Simulation summary

| crystal | space group | system | theory | remark | maximum zone-center phonon frequency (no LO-TO splitting) [cm-1] | experimental value |
|---|---|---|---|---|---|---|
| WCo₂ | Cmcm | - | HSE06 hybrid DFT | without LO-TO splitting | 283 | - |
| SO2 | Aea2 | - | rVV10 | without LO-TO splitting | 1223 | highest zone-centre phonon = 1322 cm⁻¹ (infrared absorption) |
| Cu₃VS₃Se | R3m | - | r2SCAN meta-GGA | without LO-TO splitting | 446 | - |
| InGa₂Al₂As₅ | I4̄m2 | -3% [110] uniaxial strain | SevenNet-0 (machine-learned potential) | without LO-TO splitting | 329 | - |